DFT results

- tetragonal barium tungstate, initial structure: I41/a: r2SCAN shear modulus (Hill average) 26.20 GPa, Young's modulus (Hill average) 69.07 GPa, elastic constant C11 98.82 GPa, elastic constant C12 58.10 GPa, elastic constant C13 44.08 GPa
- cubic tin telluride: PBEsol+SOC (remark: without LO-TO splitting) top optical phonon 23 cm-1; vs experiment: zone-centre TO phonon = 3.2 meV (rock salt, 4 K)
- rhombohedral Pb3Zn2S5 in R3m: rVV10 lowest optical phonon at the zone centre (negative if imaginary) 23.05 cm⁻¹
- HfTi4VN6 in P4/mmm: r2SCAN density of states within about 0.4 eV of the Fermi level 0.506 states/eV per atom
- monoclinic Hg8S6TeSe in Pm: HISS+SOC volume 26.6 Å³/atom
- tetragonal LaLuCu2O2Te2 in P4mm: r2SCAN volume 19.2 Å³/atom
- hexagonal FeB (iron monoboride) in P-6m2, (11-20) in-plane biaxial strain of +2.25%, no out-of-plane cell relaxation: PBEsol (remark: without LO-TO splitting) top optical phonon 598 cm-1
- monoclinic In2Sc3N5 in C2/m: PBEsol (remark: doubtful) hole mass (harmonic mean over directions) 0.496 m_e
- orthorhombic lanthanum scandate in Pnma, +2.4% [010] uniaxial strain: PBEsol energy relative to the unstrained cell 4.415 meV/atom, uniaxial stress, positive in tension 4.393 GPa
- NaHgSbO4 in I-4: PBEsol volume 18.5 Å³/atom
- tetragonal Pb2ScNbO6 (lead scandium niobate) in P4/mmm: r2SCAN density 8.008 g/cm³, mean distance to the nearest neighbour 2.143 Å, lattice constant a 4.058 Å, lattice constant c 8.165 Å, mean distance from the Sc site to its 6 nearest neighbours 2.062 Å
- HfSnGe2O8 in I-4: PBEsol elastic constant C33 278.3 GPa, elastic constant C44 54.51 GPa, Poisson's ratio (Hill average) 0.340, longitudinal speed of sound in a polycrystal 6.378 km/s, transverse speed of sound in a polycrystal 3.141 km/s, elastic Debye temperature 481.9 K
- orthorhombic MgY2Rh2 in Immm, at p = 1.5 GPa: HSE06 lowest optical phonon at the zone centre (negative if imaginary) 99.72 cm⁻¹
- trigonal NaLiCdO2 in P3m1, (11-20) plane strained biaxially by -3%: r2SCAN static permittivity 9.5
- trigonal HfSn3S7Se in P3m1: HSE06 calculated band gap 1.49 eV
- tetragonal CdTaN2 in I4_1/amd: PBEsol energy of formation -0.20 eV/atom
- tetragonal Mo2RuIr5Al4 in I4/mmm, -0.8% [100] uniaxial strain: PBEsol lowest optical phonon at the zone centre (negative if imaginary) 102.0 cm⁻¹
- tetragonal Cd4SnSe5 in I4/mmm: r2SCAN lowest optical phonon at the zone centre (negative if imaginary) 34.33 cm⁻¹
- tetragonal Y2HfP3 in I4/mmm: PET-OMat-S (machine-learned potential) volume 20.9 Å³/atom
- orthorhombic Ta2O5 (tantalum pentoxide) in Cmmm, (001) plane strained biaxially by +1%: B3PW91 calculated smallest direct gap 4.465 eV; vs experiment: unstrained Ta2O5 (Amm2): band gap = 4.0 eV (powder, diffuse reflectance)
- tetragonal B2PN in I-42d: HSE06 calculated smallest direct gap 3.356 eV
- InGeBi in Cm: SevenNet-0 (machine-learned potential) (remark: doubtful: it relaxed to a cell whose proportions differ from the given one's by over 8%; without LO-TO splitting) top optical phonon 88 cm-1
- monoclinic Pb4Cd2S3Se3 in C2/m, +2.25% [010] uniaxial strain: PET-OMat-S (machine-learned potential) volume 26.6 Å³/atom
- monoclinic PtS2Cl2 in C2/m, +2.4% [010] uniaxial strain: HSE06+D3 (remark: without LO-TO splitting) top optical phonon 491 cm-1